Calculated properties

formula & space group & system & lab value & theory & remark & magnetization M [μ_B/atom] \\
\hline
Ni3Fe & C2/m & - & Ni3Fe (Cu3Au type, Pm-3m): saturation moment per atom 1.2 μB (0 K, ordered state) & r2SCAN & - & 1.25 \\
MnSe & P63/mmc & - & - & PBEsol & not the ground state & 1.93 \\
monoclinic CoPd₃Ni₂ intermetallic & C2/m & - & - & LDA (VWN) & - & 0.71 \\
tetragonal SrMnSbF & P4/nmm & +1.5% (001) biaxial strain & - & HSEsol & - & 0.00 \\
nickel oxide (NiO) & - & ultrathin sheet, biaxially strained in plane by +0.75% & - & r2SCAN & - & 0.69 \\
Ti4CrN5 & R-3m & at 12 GPa & - & r2SCAN & - & 0.21 \\
hexagonal Nb₃Co₃Ge₂Si & P-62m & - & - & PBEsol & doubtful & 0.16 \\
hexagonal molybdenum vanadium selenide (MoVSe₄) & P-6m2 & - & - & r2SCAN & - & 0.16 \\
trigonal FeCoCu intermetallic & P3m1 & - & - & r2SCAN & - & 1.45 \\
tetragonal neodymium aluminum germanide (NdAlGe) & I4₁md & - & saturation moment per atom 0.9667 μB (LaPtSi-type tetragonal, single crystal, in a saturating field, 2 K, magnetisation) & WC & - & 1.17 \\
bcc Fe & Im-3m & - & saturation moment per atom 2.2 μB (bcc) & r2SCAN & - & 2.62 \\
orthorhombic Ba₄AlFeNb₂O₁₂ & Amm2 & +4.5% uniaxial strain parallel to [010] & - & vdW-DF-cx & - & 0.25 \\
NaCrV2O6 & Cmm2 & - & - & r2SCAN & - & 0.50 \\
Co4Al3Fe & P4/mmm & +3% biaxial strain in the (100) plane & - & LDA & - & 0.66 \\
trigonal strontium manganese zinc fluoride (SrMnZnF₆) & P-31c & - & - & PBE+U & - & 0.56 \\
orthorhombic lithium cobalt chloride (Li₂CoCl₄) & Cmmm & - & saturation moment per atom 0.34 μB (powder, in a saturating field, 2.5 K, SQUID magnetisation at 70 kOe) & HSE06 & - & 0.43 \\
tetragonal CaMnBi₂ intermetallic & P4/nmm & shear strain of +3% between the [110] and [001] directions & - & PBEsol & not the ground state & 0.94 \\
cubic ZrCu intermetallic & Pm-3m & - & - & PBE & doubtful & 0.22 \\
layered LiNiO2 & R-3m & +2.4% biaxial strain in the (0001) plane & - & PBE & - & 0.25 \\
MnPb & P213 & - & - & PBE & - & 1.57 \\
FeGeSi & Ima2 & spins alternating (001) planes & - & LDA & - & 0.00 \\
ZrRu2N3 & I4/mmm & - & - & optB88-vdW & - & 0.21 \\
trigonal titanium tungsten sodium sulfide (TiWNa₂S₄) & P3m1 & external pressure of 1 GPa & - & PBE & doubtful & 0.09 \\
Cr2O3 & R-3c & - & - & HSE06 & - & 0.00 \\